| crystal | symmetry | system | theory | remark | result | measured |
|---|---|---|---|---|---|---|
| wurtzite carborundum | - | +0.8% biaxial strain in the (10-10) plane | DFT-PBE | - | hole conductivity effective mass (directional harmonic mean) 0.668 m0 | unstrained SiC (alpha, wurtzite, P63mc): hole mass 1 m_e (300 K) |
| NaNiMnO4 | Imma | - | PBE+U | - | net magnetization 0.57 μ_B/atom | - |
| hexagonal BaVSe3 | - | spins ferromagnetic | DFT-PBE | - | V/N 25.5 A^3/atom | BaVSe3 (P63/mmc): volume 24.87 Å³/atom (diffraction) |
| Ag2Nb2O3Se3 | R3 | at 16 GPa | SevenNet-l3i5 (machine-learned potential) | - | V/N 15.8 A^3/atom | - |
| ordered Ge0.5Si0.5O2 | Cc | - | RPBE | doubtful: it includes the strain energy of another functional's geometry | ΔE_f -2.07 eV per atom | - |
| TiMoSe4 | P-6m2 | +1.5% shear strain between [0001] and [11-20] | PBE+D3(BJ) | - | mean nearest-neighbor separation 2.537 Å; minimum first-shell distance around Ti 2.533 Å; longest Ti–X distance (X = first-shell neighbor) 2.543 Å | - |
| fluorite-type cobalt disilicide | - | at 10 GPa | PET-OMat-S (machine-learned potential) | without LO-TO splitting | highest optical phonon frequency at Γ 364 1/cm | - |
| WMoO5 | I4mm | - | DFT-PBE | - | V/N 17.9 A^3/atom | - |
| Al2NP | P3m1 | +2.4% uniaxial strain along [1-100], other dimensions held | PW91 | - | calculated band gap E_g 0.00 eV | - |
| SnCdS2 | P4mm | on the lattice of SnMgS2 | DFT (LDA) | - | DOS within ~0.2 eV of E_F 0.116 states/eV per atom | - |
| ordered Sn0.5Si0.125Ge0.375 | Cm | +3% biaxial strain in the (001) plane | DFT-PBEsol | - | DOS within ~0.2 eV of E_F 0.129 states/eV per atom; ΔE vs. the undeformed cell 14.18 meV per atom; mean in-plane normal stress in the tension-positive convention 2.683 GPa | - |
| AuBr | Fm-3m | - | DFT (LDA) | - | DOS within ~0.2 eV of E_F 0.474 states/eV per atom; avg. Fermi velocity v_F 5.463 10⁵ m/s; VRH shear modulus G 3.81 GPa; isotropic Young's modulus in the Voigt–Reuss–Hill (VRH) scheme 11.26 GPa; elastic stiffness c11 84.76 GPa; elastic stiffness c12 76.73 GPa | - |
| Ga4PAs3 | Pmm2 | - | DFT-PBE | - | V/N 23.3 A^3/atom | - |
| Pb3S2Se | P-3m1 | -0.75% uniaxial strain along [11-20] | WC | doubtful: the gap is so narrow that the bands may be crossed or inverted | calculated band gap E_g 0.09 eV | - |
| HfTiGe2Si2 | C2 | +2.4% biaxial strain in the (001) plane | DFT-PBEsol | - | lattice constant a 5.114 Å; unit-cell parameter b 8.730 Å; unit-cell parameter c 5.062 Å; crystal density 7.286 g cm⁻³; mean nearest-neighbor separation 2.623 Å; minimum first-shell distance around Si 2.615 Å | - |
| Pt3Ni5Si4 | P3m1 | - | PET-OMat-S (machine-learned potential) | - | VRH shear modulus G 51.65 GPa; isotropic Young's modulus in the Voigt–Reuss–Hill (VRH) scheme 139.8 GPa; elastic stiffness c11 294.8 GPa; elastic stiffness c12 186.5 GPa; elastic stiffness c13 125.5 GPa; elastic stiffness c33 142.4 GPa | - |
| Sc2InAl3N6 | Cm | - | PET-OMat-S (machine-learned potential) | - | bulk modulus K 188 GPa | - |
| Hf2Zr3O10 | R-3m | at 7.5 GPa | DFT-r2SCAN | - | calculated minimum vertical band gap 4.270 eV | - |
| ordered Si2.5Ge0.5C2 | P3m1 | - | DFT-PBEsol | - | calculated band gap E_g 0.00 eV | - |
| HgMg3S3Se | P3m1 | - | DFT-PBE | - | elastic stiffness c13 33.90 GPa; elastic stiffness c33 85.54 GPa; elastic stiffness c44 14.83 GPa | - |
| MoSn2Te6 | R-3 | - | rev-vdW-DF2 | - | V/N 29.8 A^3/atom | - |
| Co2Pt3Ni | C2/m | -1% biaxial strain in the (001) plane | DFT-PBEsol | - | V/N 12.9 A^3/atom | - |
| WHf2SiO8 | P3m1 | at 4 GPa | optB88-vdW | - | DOS within ~0.4 eV of E_F 0.357 states/eV per atom | - |
| beta-NiZn | Pm-3m | -2.4% uniaxial strain along [001] | MACE-MPA-0 (machine-learned potential) | - | ΔE vs. the undeformed cell 0.546 meV per atom; σ (uniaxial, tension positive) -0.721 GPa | - |